Simulation summary

When NiSiS (Pca2$_{1}$, No. 29) is calculated with r2SCAN, the density is 4.71 g/cm^3, the energy relative to the most stable decomposition products is 176 meV atom⁻¹ and the crystal binding energy relative to isolated atoms is 4.56 eV atom⁻¹.
When CuMn$_{6}$Sb$_{6}$ (P$\bar{6}$2m, No. 189) is calculated with r2SCAN, the largest site-resolved magnetic moment is 3.91 Bohr magnetons, the magnetization is 0.98 T, the modulus of the electron spin polarization P(E$_{F}$) is 4 % and the E(lowest non-FM order) − E(FM) is 70 meV per magnetic atom.
We ran r2SCAN+rVV10 on α-gold monoselenide and found that its calculated smallest direct gap is 1.10 eV.
When Os$_{2}$CaSi$_{2}$ (I4/mmm, No. 139) is calculated with PBE, the density is 9.20 g/cm^3, the energy relative to the most stable decomposition products is -150 meV atom⁻¹, the crystal binding energy relative to isolated atoms is 6.08 eV atom⁻¹ and the D(E$_{F}$) is 0.49 per eV per atom.
When SnMnLiS$_{4}$ (P4$_{1}$22, No. 91) is calculated with r2SCAN, the largest site-resolved magnetic moment is 3.64 Bohr magnetons, the magnetization is 0.00 T and the E(lowest non-FM order) − E(FM) is -25 meV per magnetic atom.
When CuBiSeCl$_{2}$ (Cmcm, No. 63) is calculated with HSE06, the calculated smallest direct gap is 1.69 eV. Experimentally, CuBiSeCl2 (Pnma) has a band gap of 1.33 eV (powder, 300 K, diffuse reflectance).
When Ba$_{2}$Sb$_{2}$Se$_{5}$ (P$\bar{3}$m1, No. 164) is calculated with r2SCAN+rVV10, the V/N is 30.8 A^3/atom.
We ran PBEsol+DMFT at 600 K, paramagnetic on AlNi$_{2}$Li$_{3}$O$_{6}$ (C2/m, No. 12) (double counting: following, kelvin: 600) and found that its PM-phase electronic gap within DMFT is 0.3 eV, its largest screened local moment along one axis from paramagnetic DMFT is 1.0 Bohr magnetons and its maximum instantaneous local moment along a single axis (DMFT) is 1.34 Bohr magnetons.
We ran r2SCAN on Pt$_{4}$RbSi$_{4}$ (I4/m, No. 87) and found that its formation energy from the elements is -0.72 eV atom⁻¹.
When BeMnF4 (Cmcm) is calculated with PBE, the formation energy from the elements is -2.76 eV atom⁻¹.
When Ti3ZnGa3Al3 (Amm2) is calculated with r2SCAN, the net magnetization is 0.00 μ_B/atom.
When chalcopyrite cadmium germanium phosphide is calculated with r2SCANh, the formation energy from the elements is -0.18 eV atom⁻¹. In the lab, it shows a formation enthalpy of -97.2 kJ/mol, or -0.252 eV/atom.
We ran r2SCAN+rVV10 on MnS2 (Pnnm) and found that its largest site-resolved magnetic moment is 4.21 Bohr magnetons, its magnetization is 0.00 T, its modulus of the electron spin polarization P(E$_{F}$) is 0.0 % and its E(lowest non-FM order) − E(FM) is -139.8 meV per magnetic atom. As measured, MnS2 (Pa-3) has an ordered moment of 5 μB (for Mn, 4.2 K).
When CoNi$_{3}$O$_{4}$ (Pm$\bar{3}$m, No. 221) is calculated with r2SCAN, the calculated smallest direct gap is 1.41 eV.
When VNiLiF$_{6}$ (P4$_{2}$nm, No. 102) is calculated with r2SCAN, the density is 3.96 g/cm^3, the energy relative to the most stable decomposition products is -9 meV atom⁻¹ and the crystal binding energy relative to isolated atoms is 4.73 eV atom⁻¹.
We ran HSE06 on AuHgI$_{3}$ (Cc, No. 9) and found that its calculated smallest direct gap is 2.67 eV.
We ran r2SCANh on chromatite (calcium chromate) and found that its net magnetization is 0.00 μ_B/atom.
We ran DD-r2SCANH with spin-orbit coupling on BeBaI$_{4}$ (P4/nbm, No. 125) and found that its calculated electronic band gap is 4.96 eV.
When tetragonal SnRhMn$_{2}$ (I$\bar{4}$m2, No. 119) is calculated with PBE, the V/N is 15.2 A^3/atom.
When GaInRb$_{2}$H$_{4}$ (C2/m, No. 12) is calculated with r2SCAN, the formation energy from the elements is -0.27 eV atom⁻¹.
We ran r2SCAN+rVV10 on Tl$_{8}$Rb$_{2}$S$_{5}$ (P1, No. 1) and found that its V/N is 30.1 A^3/atom.
When Gd$_{4}$Ba$_{11}$O$_{17}$ (R$\bar{3}$m, No. 166) is calculated with r2SCAN, the formation energy from the elements is -3.04 eV atom⁻¹.
When BaSr2S4 (Immm) is calculated with HSE06, the calculated smallest direct gap is 3.09 eV.
When Pt$_{2}$Li$_{5}$H$_{12}$ (C2, No. 5) is calculated with r2SCAN, the calculated electronic band gap is 0.00 eV.
We ran r2SCAN on Nb3ReFe3 (P6/mmm) and found that its V/N is 14.7 A^3/atom.
We ran r2SCAN+U on Ti$_{5}$Fe$_{3}$O$_{12}$ (P1, No. 1) (remark: the magnetic order is undecided) and found that its largest site-resolved magnetic moment is 3.41 Bohr magnetons, its magnetization is 0.11 T and its E(lowest non-FM order) − E(FM) is -14 meV per magnetic atom.
When ULaO$_{4}$ (I4$_{1}$/amd, No. 141) is calculated with r2SCAN, the formation energy from the elements is -3.68 eV atom⁻¹.
When elpasolite ScKRb$_{2}$F$_{6}$ is calculated with DD-r2SCANH with spin-orbit coupling, the calculated electronic band gap is 12.34 eV.
When Nb$_{3}$TaHf$_{4}$O$_{18}$ (P1, No. 1) is calculated with r2SCAN+rVV10, the net magnetization is 0.00 μ_B/atom.
We ran r2SCAN on Ir$_{2}$HfGd (Fm$\bar{3}$m, No. 225) and found that its density is 15.86 g/cm^3, its energy relative to the most stable decomposition products is 145 meV atom⁻¹, its crystal binding energy relative to isolated atoms is 6.93 eV atom⁻¹ and its D(E$_{F}$) is 0.67 per eV per atom.
We ran r2SCAN on cubic barium plumbate and found that its density is 8.24 g/cm^3, its energy relative to the most stable decomposition products is 19 meV atom⁻¹, its crystal binding energy relative to isolated atoms is 4.57 eV atom⁻¹ and its D(E$_{F}$) is 0.10 per eV per atom. Measurements on it find a density of 8.3 g/cm³ (perovskite).
We ran HSE06 on ZrHf$_{2}$O$_{6}$ (P4$_{2}$/nmc, No. 137) and found that its calculated smallest direct gap is 6.04 eV.